Calculated properties

- ZnMgO2 [P4/mmm], +1.5% shear strain between [001] and [100]: PBEsol calculated electronic band gap 1.58 eV; vs experimental value: Mg0.5Zn0.5O (alloy): band gap 4.5 eV (film, metastable solid solution)
- Ga3RhLa [I4mm]: PBE ΔEf -0.71 eV atom⁻¹
- rhombohedral Sb, -2% biaxial strain in the (10-10) plane: PBEsol lattice parameter c 10.85 angstrom, D_calc 6.946 g/cm³, ⟨dNN⟩ 2.904 angstrom, shortest Sb–neighbor distance in the first coordination shell 2.904 angstrom, d_max from Sb to its first coordination shell 3.262 angstrom, strain along the (10-10) plane normal 1.671 %; vs experimental value: unstrained Sb (trigonal, R-3m): a = 4.307, c = 11.273 Å; unstrained Sb (α (rhombohedral), R-3m): density 6.697 g/cm³ (299 K)
- Ta2PtAl5 [P4/mmm]: PET-OMAD-S (machine-learned potential) atomic volume 15.8 Å^3/atom
- B1 LiF, +1.5% uniaxial strain along [001]: r2SCAN me* 0.89 mₑ
- hcp Zn [P63/mmc]: PBEsol atomic volume 14.4 Å^3/atom; vs experimental value: volume 15.21 Å³/atom (diffraction)
- NaNbS2 [P63/mmc], -1.5% uniaxial strain along [0001], other dimensions held: PBEsol hole effective mass (harmonic mean over directions) 0.617 mₑ
- AgAl3 [P-6m2]: PBEsol θD from the mean sound velocity 359.3 K
- GaPdLi2 [F-43m]: r2SCAN DOS within ~0.2 eV of EF 0.343 states/eV per atom, mean carrier speed at the Fermi energy 9.038 10⁵ m/s
- GaAl3N2As2 [P-4m2]: WC atomic volume 16.1 Å^3/atom
- InKTe2 [I4/mcm], on the lattice of TlInTe2: r2SCAN+rVV10 calculated electronic band gap 1.22 eV
- rutile MgF2, at 9 GPa: PBEsol length of lattice vector a 4.502 angstrom, lattice parameter c 2.992 angstrom, D_calc 3.413 g/cm³, ⟨dNN⟩ 1.924 angstrom, shortest Mg–neighbor distance in the first coordination shell 1.924 angstrom, d_max from Mg to its first coordination shell 1.955 angstrom; vs experimental value: MgF2 (sellaite, P42/mnm) at ambient pressure: density 3.17 g/cm³; MgF2 (tetragonal, P42/mnm) at ambient pressure: a = 4.621 Å
- V2CN [P3m1], on the lattice of Nb2CN: PW91 total magnetic moment per atom 0.47 μB per atom
- MoGeC2 [R3m], on the lattice of MoSiC2: PBE DOS within ~0.2 eV of EF 0.342 states/eV per atom, mean carrier speed at the Fermi energy 3.514 10⁵ m/s
- Al2AsSb [P-4m2], -1.2% uniaxial strain along [001]: HSE06 calculated minimum vertical band gap 1.416 eV
- α-Ti: PBEsol c13 82.42 GPa, c33 199.3 GPa, c44 41.87 GPa, direction-averaged Drude plasma frequency 3.927 eV, intraband plasma energy for polarisation parallel to the basal plane 3.898 eV, c-axis Drude plasma frequency 3.983 eV; vs experimental value: C13 68 GPa (hcp, single crystal, 73 K), C33 180.7 GPa (single crystal, 300 K), C44 46.5 GPa (α (hcp), single crystal, 298 K), plasma energy 2.52 eV (Drude fit by eye to infrared optical constants)
- AlGa2BN4 [P-42m], +1.5% biaxial strain in the (001) plane: rev-vdW-DF2 strain-induced change in total energy 4.295 meV/atom, mean in-plane stress (negative in compression) 4.935 GPa
- Zn2SSe [P-4m2], -2% biaxial strain in the (001) plane: PBEsol strain along the (001) plane normal 2.392 %
- PtAg [I41/amd]: PET-OMAD-S (machine-learned potential) atomic volume 15.7 Å^3/atom
- NaHF2 [R-3m], at 4 GPa: LDA (remark: without LO-TO splitting) ω_max(Γ) 1948 1/cm; vs experimental value: NaHF2 (R-3m) at ambient pressure: highest zone-centre phonon 1500 cm⁻¹ (A2u, HF2 asymmetric stretch, broad band, vibrational and neutron spectroscopy)
- Na3As-type Rb3Sb: PBEsol D_calc 3.295 g/cm³, ⟨dNN⟩ 3.663 angstrom, length of lattice vector a 6.288 angstrom, lattice parameter c 11.13 angstrom, average distance from the Rb site to its first coordination shell 3.989 angstrom; vs experimental value: a = 6.29, c = 11.17 Å (Na3As type); Rb3Sb (cubic): density 3.64 g/cm³ (X-ray density)
- rock salt KBr [Fm-3m]: PBE0@PBE calculated electronic band gap 6.42 eV; vs experimental value: band gap 7.4 eV
- GaScN2 [P3m1]: LDA (remark: doubtful) hole effective mass (harmonic mean over directions) 0.734 mₑ
- AlCoRhTi [P4mm]: PBE ΔEf -0.73 eV atom⁻¹
- NaCl-type HfC, -1.5% uniaxial strain along [001]: PET-OMAD-S (machine-learned potential) strain-induced change in total energy 4.367 meV/atom, axial stress under uniaxial loading (tensile positive) -7.847 GPa
- Zn2CdSeTe2 [I-4m2]: Stillinger-Weber (force field) c44 30.94 GPa, Poisson's ratio from the Hill-averaged bulk and shear moduli 0.313, longitudinal acoustic velocity (polycrystalline average) 3.928 km s⁻¹, polycrystalline transverse sound velocity 2.049 km s⁻¹, θD from the mean sound velocity 224.4 K
- antifluorite Li2Te, +2.4% uniaxial strain along [111]: PBEsol atomic volume 22.7 Å^3/atom; vs experimental value: unstrained Li2Te (Fm-3m): volume 22.93 Å³/atom (diffraction)
- hcp Y [P63/mmc], +1.5% biaxial strain in the (0001) plane: r2SCAN intrinsic resistivity at 300 K 54.2 micro-ohm cm; vs experimental value: unstrained Y (P63/mmc): resistivity 57 μΩ cm (298 K)
- ZrV3 [Fm-3m]: SevenNet-0 (machine-learned potential) ΔEf 0.25 eV atom⁻¹
- NbTa2TiGe4 [I-4m2]: r2SCAN ΔEf -0.15 eV atom⁻¹
- TiTaC2 [R-3m]: r2SCAN ρλ figure of merit for basal-plane transport 9.687 10⁻¹⁶ Ω m², ρλ along the c-axis 9.207 10⁻¹⁶ Ω m²
- NiK2F6 [Fm-3m]: PBEsol (remark: without LO-TO splitting) ω_max(Γ) 641 1/cm; vs experimental value: highest zone-centre phonon 658 cm⁻¹ (nu3 Ni-F stretch)